formula, symmetry, system, functional, calculated band gap [eV], measured
monoclinic Pb2SnCdSe4, No. 6, cell parameters taken from Pb2SnZnSe4, hybrid DFT (HSE06), 1.4, -
rhombohedral Na3Ag3As2, No. 166, -, BLYP, 0.5, -
triclinic Nb2O2IBr3, No. 1, +3% [010] uniaxial strain, HSE06+D3(BJ), 1.7, -
tetragonal RbMgH2F, No. 123, +2.25% [110] uniaxial strain, DFT (LDA), 0.5, -
perovskite LaScO3, -, -, DFT-PBEsol, 3.9, band gap 6.0 eV (onset of optical conductivity)
SrIn2S4, I422, -, DFT (r2SCAN), 2.7, -
elpasolite Cs2KScCl6, -, -, optB88-vdW, 4.0, -
rocksalt InAs, No. 225, -, vdW-DF3-opt2, 0.0, InAs (F-43m): band gap 0.35 eV (bulk)